Computed values

We ran HSE06 hybrid DFT on the lanthanum lutetium oxide LaLuO3 [#12] and found that its energy of formation is -3.52 eV per atom.
In the lab, FeSi2 (Cmce) shows a formation enthalpy of -81.2 kJ/mol (298 K). When FeSi2 [Cmce] is calculated with r2SCAN meta-GGA, the energy of formation is -0.28 eV per atom.
We ran mBEEF on Eu2Ir3Pt intermetallic [#166] (remark: doubtful: it includes the strain energy of another functional's geometry) and found that its energy of formation is -0.63 eV per atom.
We ran optPBE-vdW on Ni8Cu2Au intermetallic [#12] (remark: doubtful: it includes the strain energy of another functional's geometry) and found that its energy of formation is 0.07 eV per atom.
As measured, Bi2WO6 (Pca21) has a formation enthalpy of -1441 kJ/mol (oxide-melt solution calorimetry). When the bismuth tungsten oxide Bi2WO6 [#41] is calculated with SCAN (remark: doubtful: it includes the strain energy of another functional's geometry), the energy of formation is -1.80 eV per atom.
When Pr2BiO2 [I4/mmm] is calculated with DFT (PBEsol), the energy of formation is -2.62 eV per atom.
When LaNiGe [P63/mmc] is calculated with DFT-LDA (remark: doubtful: it includes the strain energy of another functional's geometry), the energy of formation is -0.62 eV per atom.
When PdPt3Ni4Sn8 intermetallic [#107] is calculated with DFT (PBEsol), the energy of formation is -0.26 eV per atom.